Computed values

| Crystal | Symmetry | Case | measured | Method | Remark | Result |
|---|---|---|---|---|---|---|
| rhombohedral germanium monoselenide | R3m, rhombohedral | - | GeSe (Pnma): smallest direct gap 1.15 eV (single crystal, room-temperature absorption) | GW (G0W0@PBE) | - | theoretical minimum direct band gap 0.579 eV |
| Mn<sub>3</sub>Co<sub>4</sub> | R-3m, rhombohedral | - | - | PET-OMat-S (machine-learned potential) | - | B<sub>0</sub> 186 GPa |
| CdMgZn<sub>2</sub>Se<sub>4</sub> | P-42m, tetragonal | +1.6% biaxial strain in the (110) plane | - | PBEsol | - | theoretical electronic band gap 1.0 eV |
| AlB<sub>3</sub>N<sub>4</sub> | Imm2, orthorhombic | - | - | PBEsol+D3(BJ) | doubtful | hole effective mass (harmonic mean over directions) 1.130 m₀ |
| HZO | Pmn2<sub>1</sub>, orthorhombic | - | - | PBE | - | ρ 7.125 g/cm3; mean distance to the closest neighbouring atom 2.107 Å; lattice constant a 3.251 Å; lattice parameter b 9.785 Å; c 4.890 Å; average distance from the Zr site to its 6 nearest neighbors 2.115 Å |
| In<sub>2</sub>AuSb<sub>3</sub> | Imm2, orthorhombic | on the lattice of In2GaSb3 | - | PBE+D3 | - | density of electronic states g(E) within roughly 0.2 eV on either side of the Fermi level 0.550 states/eV per atom |
| Ga<sub>6</sub>PNAs<sub>3</sub>Sb | Cm, monoclinic | +0.5% biaxial strain in the (010) plane | - | PBE | - | mean atomic volume 22 Å³/atom |
| GaAlNP | Pmc21 | +1.5% biaxial strain in the (001) plane, other dimensions held | - | revPBE+D3 | - | theoretical minimum direct band gap 0.369 eV |
| PtNiCu<sub>2</sub> | Cm, monoclinic | - | - | SevenNet-0 (machine-learned potential) | - | E<sub>form</sub> -0.1 eV atom⁻¹ |
| Ta<sub>3</sub>Mo<sub>2</sub>C<sub>5</sub> | Immm, orthorhombic | -1% biaxial strain in the (100) plane | - | PBE | - | density of electronic states g(E) within roughly 0.2 eV on either side of the Fermi level 0.461 states/eV per atom; E<sub>strained</sub> − E<sub>unstrained</sub> 4.607 meV atom⁻¹; avg. in-plane stress (+ = tension) -6.638 GPa |
| NiHgAsBr | P3m1, trigonal | - | - | SevenNet-l3i5 (machine-learned potential) | doubtful: it relaxed to a cell whose proportions differ from the given one's by over 8%; without LO-TO splitting | highest Γ-point phonon frequency 275 cm-1 |
| TaW<sub>3</sub>S<sub>8</sub> | Pmm2, orthorhombic | - | - | LDA | - | density of electronic states g(E) within roughly 0.4 eV on either side of the Fermi level 0.215 states/eV per atom |
| tetragonal perovskite barium titanium oxide | - | on the lattice of PbTiO3 | - | PBEsol | - | mean distance to the closest neighbouring atom 2.059 Å; average distance from the Ba site to its 8 nearest neighbors 2.756 Å |
| 1T-lithium vanadium disulfide | - | - | - | PBEsol | doubtful | theoretical electronic band gap 0.0 eV |
| VReS2Te2 | No. 187 | - | - | PET-OMat-S (machine-learned potential) | doubtful: it includes the strain energy of another functional's geometry | E<sub>form</sub> -0.3 eV atom⁻¹ |
| Sr2HfZrO6 | Fm-3m | at 3 GPa | - | LDA | - | mean atomic volume 13 Å³/atom |
| RuIrO<sub>4</sub> | P-42<sub>1</sub>m, tetragonal | +3% biaxial strain in the (110) plane | - | PBEsol | - | density of electronic states g(E) within roughly 0.4 eV on either side of the Fermi level 0.515 states/eV per atom; E<sub>strained</sub> − E<sub>unstrained</sub> 38.47 meV atom⁻¹; avg. in-plane stress (+ = tension) 18.81 GPa |
| CaCd<sub>2</sub>AsBi | P3m1, trigonal | - | - | LDA | - | density of electronic states g(E) within roughly 0.2 eV on either side of the Fermi level 0.044 states/eV per atom |
| HfTaC<sub>2</sub> | R-3m, rhombohedral | - | - | PBEsol | - | mean atomic volume 12 Å³/atom |
| Y<sub>2</sub>SSe<sub>2</sub> | P-6m2, hexagonal | +1% biaxial strain in the (0001) plane | - | PET-OMat-S (machine-learned potential) | - | mean atomic volume 31 Å³/atom |
| zincblende cuprous iodide | - | -1.5% biaxial strain in the (111) plane | - | PBEsol | - | lowest zone-centre optic mode frequency (negative when imaginary) 151.2 cm-1 |
| TaSnS2Se2 | - | sheet | - | rSCAN | doubtful | E<sub>vac</sub> − E<sub>F</sub> 5.3 eV |
| HfNb5N6 | P-6m2 | - | - | PBEsol | - | density of electronic states g(E) within roughly 0.4 eV on either side of the Fermi level 0.240 states/eV per atom |
| Be<sub>3</sub>AlPBi<sub>2</sub> | P-6m2, hexagonal | at 8 GPa | - | WC | - | density of electronic states g(E) within roughly 0.2 eV on either side of the Fermi level 0.222 states/eV per atom |